LDA (VWN) run on KAuS (space group Cmcm, #63) finished: calculated electronic band gap = 1.8 eV
BLYP run on Ti2PtNiSi2 (space group Pmn21, #31) finished: calculated electronic band gap = 0.0 eV
HSEsol run on BaCaTi2O6 (space group Fm-3m, #225), (110)-plane biaxial strain: +3%, cell clamped out of plane finished: calculated electronic band gap = 3.0 eV
RPBE run on GeZn2O3 (space group Cm, #8) finished: calculated electronic band gap = 1.5 eV
PBE0@PBE run on wurtzite ZnS finished: calculated electronic band gap = 4.2 eV; vs lab value: band gap 3.91 eV (2H, 2 K, gap at Gamma)
LDA run on Mo4SSe7 (space group P3m1), +1% biaxial strain in the (0001) plane, other dimensions held finished: calculated electronic band gap = 0.5 eV
HSE06@PBE run on Hf2GeSiO8 (space group I-4m2, #119), strained +4.5% in shear between [110] and [001] finished: calculated electronic band gap = 6.7 eV
HSE06 run on ordered Cd0.25Zn0.75O (space group Pm, #6) finished: calculated electronic band gap = 1.9 eV; vs lab value: Cd0.25Zn0.75O (alloy, P63mc): band gap 2.46 eV (film, near-band-edge luminescence)
PBEsol+U run on BaZnOS (space group Cmcm), -1% uniaxial strain along [100] finished: calculated electronic band gap = 2.3 eV; vs lab value: unstrained BaZnOS (Cmcm): band gap 3.9 eV (powder, diffuse reflectance)
HSE06@PBE run on AlB3N3P (space group Pmm2, #25), at 4.5 GPa finished: calculated electronic band gap = 1.9 eV
r²SCAN+rVV10 run on ordered ZnSe0.5Te0.5 (space group P3m1, #156) finished: calculated electronic band gap = 0.9 eV; vs lab value: ZnSe0.5Te0.5 (alloy, F-43m): band gap 2.12 eV
LDA run on alpha-Bi2SeO5, -1.5% (100) biaxial strain finished: calculated electronic band gap = 2.8 eV
PBE+D3 run on Sn2CO2 (space group I-4m2) finished: calculated electronic band gap = 0.2 eV
optB88-vdW run on SnSi2Ge3 (space group P3m1), +2% uniaxial strain along [0001], other dimensions held finished: calculated electronic band gap = 0.0 eV
r²SCAN run on PbSnS2 (space group Pmm2, #25) finished: calculated electronic band gap = 0.0 eV; vs lab value: PbSnS2 (Pnma): optical gap 1.05 eV
GGA-PBEsol run on HfSi3O8 (space group C2, #5), at 9 GPa (remark: doubtful) finished: calculated electronic band gap = 3.8 eV
GW (G0W0 from LDA) run on BaTiO3 (space group Amm2), at 9 GPa finished: calculated electronic band gap = 3.6 eV; vs lab value: BaTiO3 (perovskite, P4mm) at ambient pressure: band gap 3.3 eV (approximate)
HSE06 run on anatase-type ZrO2 finished: calculated electronic band gap = 5.6 eV; vs lab value: ZrO2 (phase not stated): band gap 5.6 eV
PBE+D3(BJ) run on ordered Cd0.5Zn0.5Cl2 (space group C2/m, #12), strained +4.5% in shear between [010] and [001] finished: calculated electronic band gap = 3.6 eV
HSE03 run on LaSi2TaO8 (space group I-4m2, #119), at 2.5 GPa finished: calculated electronic band gap = 4.4 eV
GGA-PBEsol run on Mg3SeTe2 (space group Imm2, #44), +0.75% (010) biaxial strain finished: calculated electronic band gap = 2.0 eV
GGA-PBE run on Be2Zn2S3Se (space group P3m1, #156) finished: calculated electronic band gap = 2.1 eV
HSE06@PBE run on Mg3In2GeO8 (space group Cm, #8), lattice fixed to that of Cd3In2GeO8 finished: calculated electronic band gap = 2.7 eV
GGA-PBEsol run on Li2ScTaS4 (space group P2/m, #10) finished: calculated electronic band gap = 0.0 eV
LDA+SOC run on ordered Hf0.5Zr0.5Se3, sheet, under an in-plane biaxial strain of +1% finished: calculated electronic band gap = 0.2 eV
r²SCAN run on GeSiN2O (space group Cm, #8), (100)-plane biaxial strain: -2.25%, cell clamped out of plane finished: calculated electronic band gap = 4.5 eV
r²SCAN run on CrVO4 (space group Cmmm, #65), -3% uniaxial deformation along [001] finished: calculated electronic band gap = 0.0 eV; vs lab value: unstrained CrVO4 (orthorhombic CrVO4-type (phase III), Cmcm): band gap 2.62 eV (powder, 300 K, optical absorption)
HSE06 run on ordered Sc0.5In0.5N (space group Amm2, #38) finished: calculated electronic band gap = 1.9 eV
GLLB-SC run on Ge2Y2Te5 (space group P-3m1, #164), -3% (0001) biaxial strain finished: calculated electronic band gap = 1.5 eV
GGA-PBE run on Sc2In3AlN6 (space group Cm, #8), -1.2% (001) biaxial strain finished: calculated electronic band gap = 1.2 eV
r²SCANh run on GaAl5P3As3 (space group P3m1, #156) finished: calculated electronic band gap = 2.1 eV
GGA-PBE run on In4NPAs2 (space group I-4) finished: calculated electronic band gap = 0.0 eV